{"compound": "ordered Ga0.5Al0.5P", "space_group": "P3m1, trigonal", "system": "(11-20)-oriented surface, 5.8 Å thin film", "method": "DFT-PBE", "electron affinity (EA) [eV]": 4.55}
{"compound": "ordered Hf0.5Zr0.5N", "space_group": "P-1, triclinic", "system": "neutral interstitial H atom, 32-atom simulation cell, with respect to the elemental phases", "method": "SevenNet-l3i5 (machine-learned potential)", "formation energy E_f [eV]": 1.17}
{"compound": "BiMg2", "space_group": "Amm2, orthorhombic", "system": "(010)-oriented surface, 3.5 Å thin film", "method": "PBEsol+D3", "remark": "doubtful", "workfunction [eV]": 3.94}
{"compound": "H2CdO2", "system": "ultrathin sheet", "method": "DFT (r2SCAN)", "E_vac − E_VBM [eV]": 4.45}
{"compound": "PbZrBa2O6", "space_group": "Fm-3m, cubic", "method": "DFT-PBEsol", "cell length a [angstrom]": 8.449}
{"compound": "epsilon-CoSi", "system": "(001)-oriented surface, 6.6 Å thin film", "method": "WC", "workfunction [eV]": 4.52, "experimental value": "CoSi (P213): work function 4.87 eV (polycrystal)"}
{"compound": "Hf2Si3C5", "space_group": "P3m1", "method": "DFT (LDA)", "calculated largest gap near EF [eV]": 1.176, "calculated occupied-unoccupied gap [eV]": 1.176}
{"compound": "β-MgCl2", "space_group": "P-3m1, trigonal", "system": "ultrathin sheet, 1 layer thick", "method": "rev-vdW-DF2", "formation enthalpy [eV atom⁻¹]": -2.02}
{"compound": "InAlGa2O6", "space_group": "R3, rhombohedral", "method": "DFT-PBE", "remark": "doubtful", "harmonic mean of the directional hole effective masses [m₀]": 1.468}
{"compound": "InAl3Hg2Se8", "space_group": "C2, monoclinic", "method": "DFT-PBEsol", "average volume per atom [Å3/atom]": 26.0}
{"compound": "Zn2MgO3", "space_group": "P3m1, trigonal", "system": "Ni incorporated on the Zn sublattice (site 1 of 4), 1 of 12 replaced", "method": "PBEsol0", "calculated largest gap near EF [eV]": 1.848, "calculated occupied-unoccupied gap [eV]": 0.109, "total spin magnetic moment of the cell [μ_B]": 2, "largest single-site spin moment (m_max) [μ_B]": 1.741, "experimental value": "Zn2MgO3 (alloy, P63mc): band gap 3.99 eV (film, optical transmission)"}
{"compound": "KSi3P3", "space_group": "Pnma, orthorhombic", "method": "PET-OMAD-S (machine-learned potential)", "Debye characteristic temperature from elastic data [K]": 332.4}
{"compound": "TiZrSr2O6", "space_group": "I4/m, tetragonal", "system": "(100)-oriented surface, 8.4 Å thin film", "method": "DFT-PBEsol", "surface energy γ [J m⁻²]": 1.14}
{"compound": "NbTiC2", "space_group": "R-3m, rhombohedral", "method": "DFT-PBEsol", "cell length a [angstrom]": 3.097, "c-axis length [angstrom]": 15.13}
{"compound": "MoTi", "space_group": "Pm-3m, cubic", "system": "Mn incorporated on the Mo sublattice, 1 of 16 replaced", "method": "MACE-MPA-0 (machine-learned potential)", "substitution energy E_sub [eV]": -0.32}
{"compound": "Mo6Li2P3Cl3", "space_group": "Pm, monoclinic", "system": "neutral Cl-on-Mo antisite defect (site 2 of 6), periodic cell with 28 atoms", "method": "PBE+D3(BJ)", "remark": "doubtful", "total spin magnetic moment of the cell [μ_B]": 0.100, "largest single-site spin moment (m_max) [μ_B]": 0.013}
{"compound": "Ga2NP", "space_group": "P3m1, trigonal", "method": "SevenNet-l3i5 (machine-learned potential)", "average volume per atom [Å3/atom]": 16.3}
{"compound": "PdCo6", "space_group": "C2/m, monoclinic", "system": "(100)-oriented surface, 7.8 Å thin film", "method": "DFT-PBEsol", "net magnetic moment μ [μ_B/atom]": 1.56}
{"compound": "GaAlAsSb", "space_group": "Pm, monoclinic", "system": "neutral Al vacancy (next to 3 As and 1 Sb), 32-atom simulation cell, with respect to the elemental phases", "method": "DFT (LDA)", "formation energy E_f [eV]": 2.85}
{"compound": "Ti2AsPCl2", "space_group": "Pm, monoclinic", "system": "ultrathin sheet, 2 monolayers", "method": "PBE+D3(BJ)", "remark": "doubtful", "E_vac − E_VBM [eV]": 4.99}
{"compound": "ZrS", "space_group": "Pmmn", "system": "Hf substituting for Zr, under +1% of biaxial strain in the (100) plane, 12.5% Hf", "method": "DFT-PBE", "cell length a [angstrom]": 3.548, "b lattice parameter [angstrom]": 3.643, "c-axis length [angstrom]": 5.591, "average nearest-neighbor distance at the 6-coordinate dopant site [angstrom]": 2.662, "relative change in volume per atom [%]": -0.569}
{"compound": "CdScMgSr", "system": "(110)-oriented film, ca. 8 Å thick", "method": "DFT-PBE", "density of states within about 0.2 eV of the Fermi energy [states/eV per atom]": 1.207}
{"compound": "fcc Au", "system": "neutral Au interstitial, periodic cell with 27 atoms", "method": "PBE+D3(BJ)", "density of states within about 0.4 eV of the Fermi energy [states/eV per atom]": 0.296}
{"compound": "GeSe2", "space_group": "P-3m1, trigonal", "method": "SCAN", "density of states within about 0.2 eV of the Fermi energy [states/eV per atom]": 0.207, "Fermi-surface average of vF [10⁵ m/s]": 3.030}